Computed values

Within GGA-PBE, CoTiO3 (R-3) (+1.5% biaxial strain in the (10-10) plane) is found to have a largest spin moment on one atom of 2.453 μB, an energy relative to the unstrained cell of 3.696 meV/atom and a mean in-plane stress, positive in tension of 3.810 GPa. In experiments on unstrained CoTiO3 (ilmenite, R-3), the ordered moment is 3.08 μB (for Co, 1.5 K, neutron powder diffraction).
orthorhombic BaGe2Mn2O7 (Cmcm) was studied in r²SCAN, where its largest spin moment on one atom equals 4.480 μB.
Within GGA-PBE, orthorhombic CoMnPr (Ima2) ((001) biaxial strain, ε = -1.2%) is found to have a largest spin moment on one atom of 2.529 μB, an energy relative to the unstrained cell of 1.526 meV/atom and a mean in-plane stress, positive in tension of -1.298 GPa.
Y2MnSe4 (Fd-3m) (on the lattice of Y2ZnSe4) was studied in GGA-PBE, where its largest spin moment on one atom equals 4.271 μB.